Relaxed structures from a DFT study of N on S's site in PbS (Fm-3m)

They can include metastable forms and reference structures, such as a clean host or a free molecule. Learned potentials proposed many of the starting structures, and made any amorphous part.

A periodic cell (NPb27S26, charge -1), relaxed in r2SCAN+rVV10 with forces of up to 0.11 eV/Å left:
54
Lattice="8.9129 0 -8.9129 0 8.9129 -8.9129 8.9129 8.9129 0" pbc="T T T"
Pb 11.825 11.866 -17.773
Pb 11.83 8.998 -14.905
Pb 8.964 11.865 -14.912
Pb 14.395 11.899 -14.893
Pb 11.857 14.486 -14.878
S 8.99 8.914 -14.789
S 14.921 14.88 -14.804
N 12.064 12.115 -14.677
Pb 11.844 11.9 -12.343
Pb 11.837 5.941 -11.909
Pb 8.872 8.917 -11.934
Pb 14.805 14.855 -11.929
S 8.958 5.972 -11.821
S 6.006 8.927 -11.824
S 11.941 8.9 -11.821
S 8.946 11.906 -11.804
S 14.911 11.902 -11.83
S 11.936 14.879 -11.817
Pb 5.892 8.915 -8.951
Pb 14.771 11.877 -8.962
S 8.976 2.986 -8.854
Pb 8.876 5.926 -8.946
S 6.007 5.971 -8.87
S 11.946 5.964 -8.868
S 8.979 8.921 -8.853
Pb 11.839 8.915 -8.948
S 14.924 8.928 -8.864
S 6.027 11.905 -8.882
Pb 8.877 11.877 -8.95
Pb 11.838 14.814 -8.943
S 8.973 14.876 -8.856
S 3.04 8.913 -8.838
S 11.948 11.899 -8.775
Pb 5.914 5.942 -5.988
Pb 8.876 8.914 -5.987
Pb 14.795 8.902 -5.988
Pb 11.859 11.871 -5.965
Pb 8.878 14.814 -5.984
S 6.153 2.98 -5.906
S 8.961 5.967 -5.882
S 3.034 6.146 -5.882
S 6.008 8.904 -5.888
S 11.962 9.018 -5.866
S 9.054 11.9 -5.88
Pb 8.863 11.878 -3.052
Pb 5.896 2.968 -3.014
Pb 8.875 5.925 -3.018
Pb 5.883 8.905 -3.03
Pb 11.836 8.905 -3.029
S 6 5.967 -2.918
S 8.965 8.929 -2.904
S 3.01 2.977 -2.761
Pb 5.894 5.923 -0.039
Pb 8.871 8.907 -0.039

A periodic cell (NPb27S26, charge +1), relaxed in r2SCAN+rVV10 with forces of up to 0.15 eV/Å left:
54
Lattice="8.9129 0 -8.9129 0 8.9129 -8.9129 8.9129 8.9129 0" pbc="T T T"
S 15.099 15.033 -15.186
S 8.876 8.942 -14.923
Pb 8.902 11.873 -14.843
Pb 11.786 14.773 -14.721
N 13.987 14.169 -14.247
S 8.822 5.852 -11.974
S 5.85 8.9 -11.959
Pb 14.672 14.728 -11.956
Pb 8.83 8.809 -11.886
S 11.796 8.852 -11.881
S 8.839 11.81 -11.917
S 14.768 11.786 -11.85
Pb 11.824 5.912 -11.817
Pb 5.96 11.833 -11.838
Pb 17.769 11.826 -11.834
S 11.739 14.795 -11.777
Pb 11.836 17.727 -11.804
Pb 11.84 11.792 -11.744
S 8.815 2.929 -8.981
S 8.846 8.883 -8.969
S 14.793 8.898 -8.965
S 11.788 11.793 -8.987
S 8.872 14.813 -8.992
S 5.891 5.897 -8.945
Pb 8.812 5.908 -8.938
S 11.855 5.858 -8.864
S 2.905 8.834 -8.907
Pb 11.859 8.792 -8.903
Pb 5.909 8.852 -8.918
Pb 8.851 11.841 -8.94
S 5.804 11.854 -8.897
Pb 14.854 11.851 -8.929
Pb 11.841 14.817 -8.905
S 6.165 3.024 -5.954
Pb 5.947 5.968 -5.983
S 8.762 5.974 -6.031
Pb 8.864 8.838 -5.954
S 5.857 9.032 -5.988
S 9.12 11.867 -6.002
Pb 5.954 0.06 -5.939
Pb 0.119 5.912 -5.944
S 2.993 5.998 -5.895
Pb 2.965 8.745 -5.907
S 11.872 8.75 -5.938
Pb 6.131 11.992 -5.868
Pb 11.876 11.778 -5.84
S 5.852 5.899 -3.096
Pb 8.807 5.906 -2.972
Pb 5.91 8.841 -2.975
S 8.839 8.862 -3.038
S 2.889 2.91 -2.837
Pb 5.876 5.899 -0.192
Pb 2.933 2.915 -0.028
Pb 8.85 8.839 -0.013

A periodic cell (NPb27S26, charge +3, atomic moments summing to 1.4 μB), relaxed in r2SCAN+rVV10 with forces of up to 0.51 eV/Å left:
54
Lattice="8.9129 0 -8.9129 0 8.9129 -8.9129 8.9129 8.9129 0" pbc="T T T"
Pb 17.768 17.761 -17.809
S 15.106 15.11 -15.221
S 8.87 8.921 -14.885
N 14.142 14.221 -14.29
S 5.87 8.828 -11.969
S 8.858 5.873 -11.944
Pb 8.869 8.845 -11.85
S 11.826 8.838 -11.913
S 8.849 11.825 -11.906
S 14.799 11.784 -11.889
S 11.812 14.798 -11.888
Pb 11.808 5.929 -11.806
Pb 14.845 8.86 -11.836
Pb 5.968 11.803 -11.81
Pb 17.758 11.821 -11.809
Pb 8.86 14.822 -11.839
Pb 14.77 14.757 -11.823
Pb 11.845 17.729 -11.802
Pb 11.813 11.795 -11.718
S 11.808 11.81 -8.963
Pb 14.847 11.831 -8.961
Pb 11.822 14.83 -8.957
S 8.814 2.937 -8.931
S 5.848 5.897 -8.941
Pb 8.834 5.916 -8.936
S 11.819 5.867 -8.917
S 2.889 8.836 -8.924
Pb 11.85 8.811 -8.931
Pb 5.922 8.851 -8.934
S 8.818 8.87 -8.929
S 14.763 8.882 -8.94
Pb 8.824 11.846 -8.943
S 5.839 11.871 -8.893
S 8.819 14.808 -8.927
S 2.999 5.959 -5.952
Pb 5.973 5.969 -5.981
S 8.846 5.957 -5.967
S 11.89 8.752 -5.95
S 5.901 8.909 -5.987
Pb 5.961 0.148 -5.902
Pb 8.816 2.944 -5.932
S 6.023 3.014 -5.948
Pb 0.158 5.937 -5.898
Pb 11.734 5.987 -5.874
Pb 2.969 8.74 -5.917
Pb 8.879 8.854 -5.927
Pb 6.073 11.766 -5.882
Pb 11.83 11.806 -5.917
S 8.868 11.905 -5.947
S 5.887 5.85 -3.085
S 8.855 8.856 -3.013
S 2.918 2.909 -2.922
Pb 5.864 5.891 -0.259
Pb 2.9 2.908 -0.122

A periodic cell (NPb27S26, atomic moments summing to 0.4 μB), relaxed in r2SCAN+rVV10:
54
Lattice="8.9129 0 -8.9129 0 8.9129 -8.9129 8.9129 8.9129 0" pbc="T T T"
Pb 11.832 11.828 -17.798
S 15.131 15.068 -15.19
S 8.895 8.939 -14.923
Pb 14.846 11.983 -14.767
Pb 11.808 14.675 -14.714
N 14.037 14.235 -14.205
S 8.848 5.87 -11.969
Pb 8.84 8.827 -11.902
S 5.861 8.874 -11.942
S 11.809 8.859 -11.892
Pb 5.923 11.83 -11.876
S 8.869 11.814 -11.919
Pb 17.773 11.832 -11.877
Pb 14.688 14.738 -11.937
Pb 11.826 5.894 -11.837
Pb 11.845 11.786 -11.841
S 14.793 11.775 -11.842
S 11.755 14.808 -11.773
Pb 11.841 17.744 -11.824
S 8.828 2.927 -8.961
S 8.85 8.876 -8.972
S 14.798 8.905 -8.954
Pb 8.832 11.842 -8.954
S 11.791 11.787 -8.959
S 8.879 14.817 -8.996
S 5.899 5.91 -8.914
Pb 8.814 5.905 -8.933
S 2.909 8.829 -8.891
Pb 11.859 8.798 -8.889
Pb 5.902 8.861 -8.903
S 5.826 11.849 -8.932
Pb 14.834 11.852 -8.916
Pb 11.837 14.805 -8.9
S 11.864 5.856 -8.826
S 6.123 3.002 -5.951
Pb 8.931 2.959 -5.983
Pb 5.932 5.947 -5.977
S 8.775 5.968 -6.029
Pb 8.862 8.848 -5.956
S 5.878 8.943 -5.966
S 9.012 11.874 -5.981
Pb 5.936 0.071 -5.936
Pb 0.125 5.906 -5.946
S 2.997 6.022 -5.875
S 11.866 8.739 -5.932
Pb 2.968 8.84 -5.922
Pb 11.854 11.782 -5.909
S 5.871 5.891 -3.07
Pb 8.818 5.892 -2.991
Pb 5.915 8.845 -2.981
S 8.85 8.862 -3.034
S 2.913 2.914 -2.866
Pb 5.874 5.889 -0.176
Pb 8.853 8.847 -0.01

A periodic cell (NPb27S26, charge +2, atomic moments summing to 0.7 μB), relaxed in r2SCAN+rVV10 with forces of up to 0.21 eV/Å left:
54
Lattice="8.9129 0 -8.9129 0 8.9129 -8.9129 8.9129 8.9129 0" pbc="T T T"
S 15.113 15.03 -15.188
S 8.875 8.926 -14.893
Pb 8.9 11.854 -14.851
N 13.999 14.259 -14.26
S 8.86 5.876 -11.949
Pb 8.841 8.838 -11.875
S 5.865 8.869 -11.948
S 11.816 8.858 -11.887
S 8.845 11.828 -11.917
S 14.783 11.815 -11.895
Pb 14.697 14.785 -11.886
Pb 11.799 5.93 -11.796
Pb 5.975 11.813 -11.839
Pb 17.768 11.819 -11.821
S 11.789 14.816 -11.816
Pb 11.835 17.742 -11.811
Pb 11.843 11.806 -11.75
S 8.811 2.93 -8.977
S 5.85 5.911 -8.955
S 14.773 8.897 -8.959
S 11.793 11.814 -8.984
Pb 8.819 5.913 -8.942
S 11.834 5.881 -8.886
Pb 11.844 8.807 -8.915
S 2.896 8.85 -8.915
Pb 5.907 8.874 -8.918
S 8.836 8.879 -8.947
Pb 8.843 11.841 -8.937
Pb 14.859 11.834 -8.943
S 5.804 11.865 -8.936
S 8.828 14.81 -8.936
Pb 11.811 14.83 -8.93
S 6.154 3.05 -5.976
Pb 5.973 5.974 -5.981
S 8.817 5.981 -5.966
S 5.858 9.042 -5.982
S 9.093 11.872 -5.981
Pb 5.962 0.084 -5.945
Pb 2.98 2.87 -5.851
Pb 0.149 5.892 -5.923
S 3.002 5.945 -5.916
Pb 11.737 5.921 -5.855
Pb 2.968 8.741 -5.922
S 11.861 8.71 -5.935
Pb 8.86 8.86 -5.949
Pb 6.137 11.939 -5.908
S 5.889 5.882 -3.077
Pb 5.92 8.876 -2.974
S 8.858 8.876 -3.021
S 2.902 2.928 -2.868
Pb 8.823 5.918 -2.946
Pb 5.864 5.88 -0.222
Pb 2.921 2.904 -0.059
Pb 8.836 8.836 -0.004

A periodic cell (NPb27S26, charge -1), relaxed in r2SCAN+rVV10:
54
Lattice="8.9129 0 -8.9129 0 8.9129 -8.9129 8.9129 8.9129 0" pbc="T T T"
Pb 11.846 9.346 -14.911
Pb 14.47 11.884 -14.904
Pb 11.857 14.393 -14.902
S 8.982 8.936 -14.811
S 14.909 14.892 -14.817
N 12.101 11.893 -14.658
Pb 11.855 11.885 -12.28
Pb 8.879 8.924 -11.96
Pb 14.802 14.869 -11.949
S 8.965 5.97 -11.837
S 6.005 8.929 -11.848
S 11.945 8.929 -11.841
S 8.951 11.91 -11.826
S 14.916 11.907 -11.842
S 11.941 14.889 -11.849
Pb 11.83 2.974 -8.966
Pb 8.88 5.943 -8.963
Pb 5.892 8.927 -8.97
Pb 8.869 11.889 -8.972
Pb 14.772 11.887 -8.983
S 8.977 2.997 -8.866
S 6.012 5.975 -8.883
S 11.953 5.965 -8.857
S 8.982 8.936 -8.865
Pb 11.838 8.922 -8.945
S 14.927 8.929 -8.882
S 3.041 8.952 -8.865
S 6.024 11.91 -8.903
S 8.98 14.884 -8.867
Pb 11.838 14.851 -8.947
S 11.948 11.909 -8.814
Pb 8.881 2.98 -6.014
Pb 5.861 5.969 -6.01
Pb 8.896 8.924 -6
Pb 14.778 8.905 -6.008
Pb 11.838 11.898 -6.001
Pb 8.892 14.849 -6.003
S 6.104 2.996 -5.92
S 3.036 6.031 -5.902
S 8.995 5.962 -5.896
S 6.006 8.926 -5.907
S 11.952 8.933 -5.902
S 9.035 11.906 -5.897
Pb 2.926 5.965 -3.071
Pb 11.837 8.902 -3.074
Pb 8.854 11.884 -3.069
Pb 5.896 2.974 -3.03
Pb 8.875 5.941 -3.04
Pb 5.888 8.911 -3.037
S 6.003 5.97 -2.933
S 8.964 8.93 -2.917
S 3.013 2.993 -2.832
Pb 5.89 5.938 -0.056
Pb 8.877 8.922 -0.049

A periodic cell (NPb27S26, charge -1), relaxed in r2SCAN+rVV10:
54
Lattice="8.9129 0 -8.9129 0 8.9129 -8.9129 8.9129 8.9129 0" pbc="T T T"
Pb 8.972 8.923 -17.761
Pb 14.906 14.85 -17.764
Pb 11.957 11.847 -17.433
N 11.856 11.594 -15.092
S 8.873 8.931 -14.886
S 14.777 14.869 -14.902
Pb 8.974 5.944 -14.788
Pb 6.006 8.971 -14.8
Pb 11.96 9.224 -14.837
Pb 9.499 11.866 -14.821
Pb 14.585 11.896 -14.769
Pb 11.947 14.833 -14.794
S 8.862 5.928 -11.914
S 5.897 8.89 -11.92
S 11.841 8.908 -11.893
Pb 6.008 11.894 -11.858
S 8.846 11.863 -11.9
S 14.785 11.866 -11.897
S 11.834 14.865 -11.93
Pb 6.005 5.943 -11.829
Pb 11.936 5.954 -11.832
Pb 8.977 8.938 -11.836
Pb 14.902 8.928 -11.839
Pb 3.021 8.951 -11.836
Pb 11.948 11.9 -11.848
Pb 8.971 14.845 -11.833
S 11.87 11.875 -9.08
S 5.91 5.924 -8.957
S 11.845 5.962 -8.957
S 2.941 8.876 -8.977
S 14.831 8.882 -8.957
S 5.936 11.855 -8.969
S 8.866 2.951 -8.911
Pb 6.005 8.919 -8.858
S 8.879 8.887 -8.945
Pb 11.941 8.907 -8.871
S 8.867 14.846 -8.95
Pb 6.026 2.977 -8.804
Pb 8.987 5.941 -8.832
Pb 3.03 5.958 -8.828
Pb 8.946 11.89 -8.808
S 5.841 2.96 -5.984
S 2.896 5.836 -5.988
S 8.86 5.958 -5.977
S 11.839 8.719 -5.977
S 5.93 8.884 -5.989
Pb 2.988 2.989 -5.889
Pb 5.996 5.933 -5.882
Pb 8.932 8.951 -5.878
S 8.703 11.892 -5.94
S 2.908 2.968 -3.073
S 5.888 5.937 -3.013
S 8.86 8.892 -2.99
Pb 0.083 2.983 -2.911

A periodic cell (NPb64S63, charge -1), relaxed in r2SCAN+rVV10:
128
Lattice="-11.8838 0 11.8838 0 11.8838 11.8838 -11.8838 11.8838 0" pbc="T T T"
Pb -5.926 5.954 0.029
Pb -5.926 2.996 2.998
S -2.79 2.992 3.004
Pb -8.883 5.959 3
S -5.917 5.961 3
Pb -11.865 8.93 2.993
S -8.88 9.086 3.003
Pb -14.833 11.897 2.992
S -11.859 11.899 2.998
Pb -8.891 8.952 5.945
S -8.883 11.886 5.949
Pb -14.815 14.872 5.945
Pb -8.886 2.996 5.957
S -5.914 2.992 5.97
Pb -11.855 5.954 5.958
S -8.883 5.961 5.967
Pb -5.927 5.954 5.957
S -2.941 5.964 5.971
Pb -14.836 8.927 5.955
S -11.858 8.935 5.972
S -5.911 8.935 5.972
Pb -17.81 11.909 5.957
S -14.824 11.902 5.969
Pb -11.864 11.901 5.964
S -11.874 14.876 5.956
Pb -11.867 2.987 8.932
Pb -14.836 5.951 8.931
S -11.858 5.961 8.945
S -5.913 5.963 8.943
Pb -17.812 8.927 8.932
S -14.824 8.933 8.943
Pb -11.854 8.928 8.934
Pb -5.931 8.93 8.934
S -2.941 8.933 8.943
Pb -20.776 11.897 8.935
S -17.798 11.902 8.944
Pb -14.835 11.908 8.932
S -11.856 11.903 8.939
Pb -8.892 11.925 8.911
S -5.916 11.903 8.941
Pb -11.842 14.872 8.908
Pb -14.834 17.833 8.934
S -11.857 17.844 8.941
Pb -8.892 5.944 8.954
S -8.885 8.941 8.952
Pb -17.822 14.872 8.953
S -14.815 14.874 8.952
S -8.878 14.879 8.99
S -8.879 2.992 9.094
Pb -14.836 2.987 11.901
S -11.854 2.988 11.913
S -8.883 5.941 11.892
S -14.822 5.962 11.91
Pb -11.864 5.96 11.904
Pb -20.775 8.93 11.902
S -17.795 8.935 11.91
Pb -14.834 8.928 11.914
S -11.854 8.928 11.913
Pb -8.891 8.906 11.93
S -5.914 8.932 11.912
Pb -23.756 11.889 11.895
S -20.77 11.899 11.908
Pb -17.804 11.901 11.903
S -14.829 11.904 11.912
Pb -11.858 11.904 11.91
S -8.884 11.894 11.904
Pb -5.929 11.904 11.909
S -2.94 11.901 11.91
S -17.811 14.876 11.893
Pb -14.86 14.872 11.926
S -11.859 14.873 11.908
Pb -8.895 14.87 11.869
S -5.905 14.875 11.921
Pb -17.808 17.838 11.907
S -14.827 17.844 11.911
Pb -11.858 17.834 11.909
S -8.883 17.848 11.918
Pb -14.838 20.807 11.911
S -11.857 20.817 11.911
Pb -20.791 14.857 12.028
Pb -14.813 5.944 14.875
S -11.876 5.941 14.885
S -14.816 8.941 14.882
Pb -11.838 8.905 14.877
Pb -17.823 8.953 14.877
S -8.878 8.981 14.889
S -17.819 11.886 14.884
Pb -14.857 11.924 14.876
S -11.864 11.894 14.883
Pb -8.892 11.865 14.876
S -5.91 11.912 14.883
Pb -20.791 12.038 14.86
Pb -23.623 14.857 14.86
Pb -18.218 14.872 14.876
S -14.778 14.879 14.889
Pb -11.899 14.87 14.873
Pb -20.776 17.427 14.876
Pb -14.864 17.803 14.876
S -11.85 17.849 14.884
S -17.795 17.852 14.884
Pb -17.845 20.783 14.877
S -14.819 20.822 14.882
S -8.812 14.946 14.955
N -20.609 15.031 15.043
Pb -20.776 14.872 17.434
Pb -14.833 8.93 17.837
Pb -17.809 11.903 17.842
Pb -11.859 11.904 17.839
Pb -14.865 14.872 17.805
Pb -23.745 17.838 17.843
Pb -17.809 17.841 17.843
Pb -20.774 20.783 17.806
S -11.855 8.931 17.854
S -14.827 11.903 17.852
S -8.884 11.912 17.857
S -17.791 14.876 17.861
S -11.846 14.875 17.862
S -14.826 17.847 17.854
S -20.768 17.852 17.857
S -17.796 20.818 17.855
Pb -14.839 11.906 20.812
S -11.857 11.901 20.827
Pb -17.846 14.872 20.786
S -14.818 14.873 20.834
Pb -20.776 17.803 20.787
S -17.798 17.846 20.826
Pb -23.74 20.807 20.813
S -20.769 20.822 20.833

A periodic cell (NPb64S63, charge -1), relaxed in r2SCAN+rVV10:
128
Lattice="-11.8838 0 11.8838 0 11.8838 11.8838 -11.8838 11.8838 0" pbc="T T T"
Pb -5.904 5.951 0.051
Pb -5.917 2.982 3.022
S -2.781 2.98 3.027
Pb -8.87 6 3.014
S -5.893 5.951 3.022
Pb -11.811 8.94 3.017
S -8.856 8.956 3.026
Pb -5.941 8.959 3.016
Pb -14.811 11.884 3.015
S -11.846 11.905 3.022
Pb -8.866 8.959 5.942
Pb -8.861 2.982 5.966
S -5.884 2.98 5.998
Pb -5.901 5.95 5.982
Pb -11.832 5.951 5.979
S -8.861 5.951 5.989
S -2.92 5.952 5.993
Pb -14.81 8.916 5.978
S -11.833 8.924 5.991
S -5.891 8.922 5.991
Pb -17.786 11.895 5.981
S -14.803 11.89 5.993
Pb -11.838 11.895 5.984
S -8.861 11.891 5.973
Pb -14.796 14.864 5.977
S -11.844 14.863 5.992
Pb -11.853 2.98 8.947
Pb -8.867 11.92 8.934
Pb -11.818 14.863 8.941
Pb -5.94 14.864 8.935
Pb -14.817 5.955 8.95
S -11.838 5.954 8.963
Pb -8.868 5.959 8.959
S -5.89 5.952 8.964
Pb -17.788 8.917 8.957
S -14.803 8.921 8.963
Pb -11.829 8.928 8.956
S -8.865 8.922 8.972
Pb -5.905 8.927 8.958
S -2.919 8.921 8.963
Pb -20.752 11.884 8.956
S -17.774 11.891 8.963
Pb -14.807 11.892 8.96
S -11.833 11.896 8.959
S -5.895 11.895 8.963
Pb -17.79 14.864 8.971
S -14.795 14.863 8.973
S -8.855 14.863 9.018
Pb -14.807 17.836 8.96
S -11.832 17.83 8.96
S -8.856 2.98 9.101
Pb -14.821 2.98 11.915
S -11.838 2.979 11.93
S -8.861 5.937 11.92
S -14.804 5.954 11.929
Pb -11.84 5.955 11.927
S -17.775 8.924 11.933
Pb -14.81 8.929 11.937
S -11.832 8.917 11.934
S -5.891 8.918 11.934
Pb -23.726 11.887 11.925
S -20.746 11.907 11.921
Pb -17.783 11.895 11.928
S -14.808 11.896 11.934
Pb -11.832 11.895 11.935
S -8.862 11.885 11.927
Pb -5.906 11.892 11.934
S -2.92 11.888 11.928
S -17.775 14.864 11.923
Pb -14.827 14.863 11.949
S -11.826 14.863 11.94
Pb -8.875 14.866 11.899
S -5.883 14.863 11.95
Pb -17.784 17.832 11.93
S -14.807 17.829 11.935
Pb -11.833 17.831 11.935
S -8.861 17.845 11.928
Pb -14.812 20.797 11.937
S -11.832 20.808 11.934
Pb -20.749 8.94 11.956
Pb -8.865 8.901 11.957
Pb -20.769 14.86 11.953
S -11.847 5.936 14.906
Pb -14.808 5.959 14.9
S -14.794 8.922 14.902
Pb -11.81 8.901 14.902
S -8.855 8.902 14.91
Pb -8.87 11.848 14.897
S -17.792 11.891 14.905
Pb -14.833 11.921 14.899
S -11.839 11.884 14.905
S -5.893 11.893 14.906
Pb -20.765 12.358 14.887
Pb -23.698 14.86 14.882
Pb -18.121 14.86 14.915
S -14.748 14.863 14.912
Pb -11.869 14.865 14.892
Pb -20.762 17.348 14.889
S -17.793 17.833 14.906
Pb -14.835 17.806 14.901
S -11.838 17.843 14.906
Pb -17.827 20.768 14.901
S -14.793 20.804 14.902
S -8.795 14.871 14.972
N -20.533 14.868 15.118
Pb -20.736 14.86 17.531
Pb -14.832 14.864 17.828
Pb -20.749 20.769 17.824
Pb -14.809 8.926 17.861
S -11.832 8.918 17.875
Pb -17.783 11.891 17.868
S -14.804 11.895 17.872
Pb -11.832 11.891 17.861
S -8.861 11.893 17.873
S -17.754 14.863 17.897
S -11.817 14.863 17.884
Pb -23.722 17.831 17.867
S -20.745 17.834 17.858
Pb -17.783 17.835 17.868
S -14.804 17.831 17.872
S -17.775 20.805 17.875
Pb -14.818 11.889 20.833
S -11.839 11.888 20.846
Pb -20.751 17.806 20.817
S -17.779 17.831 20.847
Pb -23.713 20.797 20.839
S -14.8 14.863 20.851
S -20.748 20.804 20.855

A periodic cell (NPb64S63, charge -1), relaxed in r2SCAN+rVV10:
128
Lattice="-11.8838 0 11.8838 0 11.8838 11.8838 -11.8838 11.8838 0" pbc="T T T"
Pb -2.963 2.957 0.008
Pb -2.964 0.034 2.93
S -3.024 2.953 2.92
S -5.971 5.933 2.926
Pb -2.973 5.902 2.932
S -8.955 8.848 2.915
Pb -5.998 8.922 2.93
S -11.92 11.881 2.922
S -5.985 2.959 5.893
Pb -2.972 2.958 5.878
S -8.951 5.937 5.909
Pb -5.979 5.925 5.894
S -3.007 5.93 5.899
Pb -0.033 5.926 5.904
S -11.919 8.902 5.897
Pb -8.945 8.922 5.876
S -5.982 8.901 5.894
S -14.889 11.872 5.898
Pb -11.909 11.879 5.899
S -8.95 11.889 5.92
Pb -5.973 11.872 5.905
S -11.916 14.84 5.903
S -8.955 14.838 8.719
S -8.958 2.951 8.81
Pb -5.992 2.957 8.895
S -11.917 5.926 8.871
Pb -8.944 5.905 8.895
S -5.979 5.927 8.868
Pb -3.001 5.918 8.877
S -14.89 8.899 8.867
Pb -11.911 8.9 8.873
S -8.948 8.892 8.854
Pb -5.976 8.901 8.871
S -3.006 8.899 8.869
Pb -0.029 8.901 8.874
S -17.859 11.872 8.865
Pb -14.883 11.884 8.873
S -11.92 11.867 8.865
Pb -8.941 11.877 8.857
S -5.973 11.868 8.866
S -14.902 14.841 8.856
Pb -11.912 14.841 8.859
S -11.921 17.815 8.867
Pb -8.943 17.823 8.878
S -14.888 5.926 11.842
Pb -5.972 5.929 11.845
S -17.861 8.898 11.839
S -11.922 8.895 11.838
Pb -8.945 8.88 11.848
S -5.976 8.896 11.835
S -20.83 11.849 11.826
Pb -17.85 11.87 11.842
S -14.891 11.866 11.838
S -8.948 11.867 11.843
Pb -5.978 11.877 11.848
S -3.002 11.869 11.839
Pb -0.026 11.872 11.849
S -17.861 14.836 11.847
S -11.931 14.839 11.837
S -5.987 14.839 11.831
S -14.894 17.813 11.84
Pb -11.916 17.802 11.85
S -8.951 17.797 11.842
S -11.919 20.783 11.841
S -11.927 2.953 11.852
Pb -11.907 5.925 11.853
S -8.949 5.943 11.858
Pb -14.884 8.899 11.856
Pb -2.999 8.9 11.857
Pb -11.909 11.876 11.851
Pb -14.917 14.841 11.89
Pb -8.952 14.831 11.867
Pb -5.976 17.802 11.851
Pb -8.945 20.804 11.88
Pb -20.813 14.823 12.194
N -20.868 14.63 14.592
S -8.997 14.774 14.737
S -11.906 5.938 14.809
S -8.954 8.755 14.801
S -14.901 8.891 14.81
Pb -11.917 8.883 14.814
Pb -5.962 8.9 14.812
S -17.846 11.889 14.804
Pb -14.915 11.913 14.817
S -11.92 11.87 14.808
Pb -8.95 11.896 14.806
S -5.977 11.868 14.807
Pb -20.812 12.228 14.8
Pb -23.298 14.838 14.813
S -14.997 14.838 14.804
Pb -11.945 14.838 14.815
Pb -5.926 14.842 14.813
Pb -18.213 14.851 14.821
Pb -20.815 17.764 14.827
S -17.875 17.814 14.808
Pb -14.903 17.794 14.818
S -11.932 17.811 14.809
Pb -8.947 17.843 14.817
S -14.893 20.779 14.81
Pb -11.883 20.813 14.814
Pb -20.816 14.852 17.742
Pb -14.888 8.904 17.774
S -11.925 8.897 17.783
Pb -8.946 8.902 17.797
S -14.893 11.87 17.784
Pb -11.915 11.878 17.777
S -8.95 11.87 17.775
Pb -5.977 11.878 17.774
S -17.889 14.843 17.777
Pb -14.906 14.844 17.77
S -11.946 14.842 17.782
Pb -8.944 14.844 17.812
S -20.835 17.818 17.79
Pb -17.851 17.822 17.796
S -14.892 17.815 17.785
Pb -11.915 17.807 17.781
S -17.863 20.785 17.781
Pb -14.885 20.788 17.772
S -14.895 14.841 20.748
S -20.832 20.78 20.744
Pb -14.883 11.883 20.758
S -11.917 11.871 20.753
Pb -8.942 11.906 20.779
Pb -17.841 14.841 20.758
Pb -11.879 14.841 20.787
S -17.858 17.814 20.754
Pb -14.882 17.802 20.761
Pb -17.858 20.787 20.756

A periodic cell (NPb27S26, charge -1), relaxed in r2SCAN+rVV10:
54
Lattice="8.9129 0 -8.9129 0 8.9129 -8.9129 8.9129 8.9129 0" pbc="T T T"
Pb 14.864 14.854 -17.807
Pb 11.863 11.881 -17.313
Pb 5.95 8.911 -14.857
S 8.854 8.919 -14.891
Pb 11.925 9.189 -14.867
N 12.16 11.578 -14.891
Pb 14.552 11.856 -14.89
S 14.781 14.875 -14.913
Pb 8.94 5.951 -14.829
Pb 11.869 11.883 -12.477
S 11.827 14.89 -11.969
S 8.848 5.938 -11.929
S 5.891 8.894 -11.929
Pb 8.932 8.941 -11.883
S 11.836 8.929 -11.925
Pb 14.849 8.928 -11.867
S 8.84 11.871 -11.891
S 14.765 11.864 -11.893
Pb 14.848 14.847 -11.873
Pb 8.946 14.853 -11.864
Pb 11.889 5.928 -11.845
S 5.89 5.939 -8.973
S 8.871 8.898 -8.953
S 14.82 8.889 -8.968
Pb 14.777 11.891 -8.984
S 8.857 14.856 -8.955
Pb 8.921 0.034 -8.902
S 8.862 2.962 -8.903
Pb 2.986 5.921 -8.891
Pb 8.946 5.937 -8.897
S 11.829 5.986 -8.949
S 2.931 8.927 -8.95
Pb 5.956 8.928 -8.918
Pb 11.893 8.979 -8.939
S 5.921 11.865 -8.939
Pb 8.932 11.896 -8.947
S 11.852 11.9 -8.931
S 6.071 2.965 -5.973
Pb 8.845 2.991 -5.968
S 2.912 5.865 -6.002
S 8.84 5.957 -5.993
S 11.849 8.758 -5.989
S 5.943 8.875 -5.992
Pb 11.817 11.918 -5.965
Pb 5.93 5.97 -5.927
Pb 11.893 5.98 -5.937
Pb 8.909 8.952 -5.929
S 8.968 11.883 -5.944
Pb 5.858 2.982 -2.955
S 5.876 5.935 -3.025
S 8.854 8.903 -2.998
Pb 8.927 11.899 -3.005
Pb 2.966 0.067 -2.931
S 2.904 2.986 -2.935
